{"formula": "orthorhombic W₂MoSi₆", "sg": "C222", "case": "biaxially strained by -3.6% in the (010) plane, cell otherwise fixed", "xc": "DFT-LDA", "remark": "without LO-TO splitting", "top zone-centre optical mode [cm-1]": 489}
{"formula": "Mo4Te3", "sg": "R-3m", "xc": "PBE+D3(BJ)", "minimum optical phonon frequency ω_min at the Γ point (imaginary modes negative) [cm-1]": 37.04}
{"formula": "SnPtS₄", "case": "nanosheet, +3% uniaxial strain along the shortest lattice vector, other dimensions fixed", "xc": "BLYP", "ionisation energy [eV]": 6.1}
{"formula": "hexagonal Cu₂In₂O₅", "sg": "P6₃/mmc", "xc": "LAK", "D(E) averaged from about 0.4 eV below to about 0.4 eV above EF [states/eV per atom]": 0.316, "degree of spin polarisation around EF [%]": -94.11, "largest local spin magnetic moment μ_spin [μ_B]": 0.672}
{"formula": "monoclinic Hf₂Mo₅N₇", "sg": "C2/m", "xc": "GGA-PBE", "remark": "without LO-TO splitting", "top zone-centre optical mode [cm-1]": 597}
{"formula": "Si3C2Ge", "sg": "P3m1", "xc": "r²SCAN", "average volume per atom [A^3/atom]": 13}
{"formula": "rhombohedral Pd₄Ni₃", "sg": "R3̄m", "case": "↑↓↑↓ spin stacking of (112̄0) planes", "xc": "GGA-PBEsol", "calculated density [g/cc]": 11.03, "mean nearest-neighbor separation [Å]": 2.518}
{"formula": "monoclinic SbAl₃PAs₃", "sg": "Pm", "xc": "GGA-PBEsol", "minimum optical phonon frequency ω_min at the Γ point (imaginary modes negative) [cm-1]": 45.16}
{"formula": "BSi2N", "sg": "Pmm2", "xc": "PET-MAD-S 1.6 (machine-learned potential)", "average volume per atom [A^3/atom]": 11}
{"formula": "tetragonal Ba₃SnTi₂O₉", "sg": "P4/mmm", "xc": "optB88-vdW", "electron effective mass m* [mₑ]": 0.67}
{"formula": "ScGaN2", "sg": "P3m1", "xc": "GGA-PBEsol", "mh* (harmonic average over directions) [mₑ]": 2.378}
{"formula": "tetragonal AuCl", "sg": "I4₁/amd", "xc": "GGA-PBEsol", "calculated minimum direct band gap [eV]": 1.393}
{"formula": "δ3-MoN", "case": "(0001)-plane biaxial strain: -1.2%", "xc": "r²SCAN", "calculated bandgap [eV]": 0.0, "lab value": "unstrained MoN (P63mc): band gap = 0 eV (a metal, no gap)"}
{"formula": "tetragonal ordered Ba₀.₅Sr₀.₅WO₃", "sg": "P4/mmm", "xc": "DFT-LDA", "remark": "doubtful: it includes the strain energy of another functional's geometry", "enthalpy of formation [eV atom⁻¹]": -3.0}
{"formula": "tetragonal CaPd₂As₂", "sg": "I4/mmm", "xc": "r²SCAN", "minimum optical phonon frequency ω_min at the Γ point (imaginary modes negative) [cm-1]": 45.98}
{"formula": "trigonal ordered MoS₀.₂₅Se₁.₇₅", "sg": "P3m1", "case": "(0001)-plane biaxial strain: +1.6%", "xc": "PBE+D3(BJ)", "strain perpendicular to the (0001) plane [%]": -0.632}
{"formula": "ordered Sn₀.₅Ge₀.₅Se", "case": "nanosheet, in-plane strain: +1.2%, biaxial", "xc": "HSEsol", "electron affinity (EA) [eV]": 3.9}
{"formula": "wurtzite AlN", "case": "at 9 GPa", "xc": "GGA-PBE", "average volume per atom [A^3/atom]": 10, "lab value": "AlN (P63mc) at ambient pressure: volume = 10.43 Å³/atom (diffraction)"}
{"formula": "SrCaTi2O6", "sg": "I-42m", "case": "-1.5% biaxial strain in the (001) plane", "xc": "GGA-PBE", "remark": "doubtful", "mh* (harmonic average over directions) [mₑ]": 1.232}
{"formula": "orthorhombic ordered Sn₀.₂₅Ge₀.₆₂₅Si₀.₁₂₅", "sg": "Ama2", "xc": "PBE+D3", "average volume per atom [A^3/atom]": 27}
{"formula": "monoclinic Co₂AgCu₂", "sg": "C2/m", "case": "ε_[001] = +1%, uniaxial", "xc": "EAM (force field)", "average volume per atom [A^3/atom]": 13}
{"formula": "monoclinic SnHfSiO₆", "sg": "P2", "case": "ε_[010] = +1.5%, uniaxial", "xc": "GGA-PBEsol", "remark": "doubtful", "mh* (harmonic average over directions) [mₑ]": 3.247}
{"formula": "orthorhombic Ti₃Zn", "sg": "Pmm2", "case": "(001)-plane biaxial strain: +0.75%", "xc": "GGA-PBE", "D(E) averaged from about 0.2 eV below to about 0.2 eV above EF [states/eV per atom]": 1.097, "average band velocity magnitude at EF [10⁵ m/s]": 1.410, "elastic strain energy [meV/atom]": 0.719, "mean in-plane stress (negative in compression) [GPa]": 1.418}
{"formula": "Re3Ir", "sg": "I4/mmm", "case": "-2% biaxial strain in the (001) plane", "xc": "r²SCAN", "average volume per atom [A^3/atom]": 14}
{"formula": "tetragonal TaSF₂", "sg": "P4/mmm", "xc": "r²SCAN", "remark": "doubtful: it includes the strain energy of another functional's geometry", "enthalpy of formation [eV atom⁻¹]": -2.2}
{"formula": "tetragonal KSn₂Cl₅", "sg": "I4/mcm", "case": "at 4 GPa", "xc": "r²SCAN", "εs": 39}
{"formula": "rhombohedral SnHgSeTe", "sg": "R3m", "xc": "PET-OMAD-S (machine-learned potential)", "average volume per atom [A^3/atom]": 26}
{"formula": "NbMo", "sg": "Cmmm", "case": "+1.5% shear strain between [010] and [100]", "xc": "PET-OMAD-S (machine-learned potential)", "elastic strain energy [meV/atom]": 0.482, "shearing stress [GPa]": 0.614}
{"formula": "PtSSe", "case": "nanosheet", "xc": "GGA-PBE", "remark": "doubtful", "ionisation energy [eV]": 6.3}
{"formula": "monoclinic HfO₂", "sg": "P2₁/c", "case": "(001)-plane biaxial strain: -0.75%", "xc": "GGA-PBEsol", "remark": "doubtful", "mh* (harmonic average over directions) [mₑ]": 2.776}
{"formula": "PbHg4S5", "sg": "Imm2", "case": "-2% biaxial strain in the (100) plane", "xc": "GGA-PBE", "electron effective mass m* [mₑ]": 0.53}
{"formula": "monoclinic HfMo₂N₃", "sg": "Cm", "xc": "PW91", "remark": "doubtful: it includes the strain energy of another functional's geometry", "ΔE relative to the C2/m ordered structure (33% unlike pairs) [meV/atom]": -31.86}